DFT results

cubic SiB6 by r²SCANh → calculated minimum direct band gap 1.20 eV [lab value: SiB6 (Pnnm): band gap 0.5 eV (approximate)]
potassium indium selenide KInSe2 in C2/c by DFT-r2SCAN → mean atomic volume 32 A^3/atom [lab value: volume 31.17 Å³/atom (diffraction)]
gadolinium copper oxide Gd2CuO4 in I4/mmm, after r2SCAN+rVV10 structural relaxation by PBEsol+U (remark: on the structure from r²SCAN+rVV10, of the electrons alone, at long wavelengths) → optical refractive index 2.63, birefringence magnitude 0.643
smithsonite (ZnCO3) by r²SCAN+D4 → bulk modulus K 139 GPa [lab value: bulk modulus 124 GPa (compression equation of state)]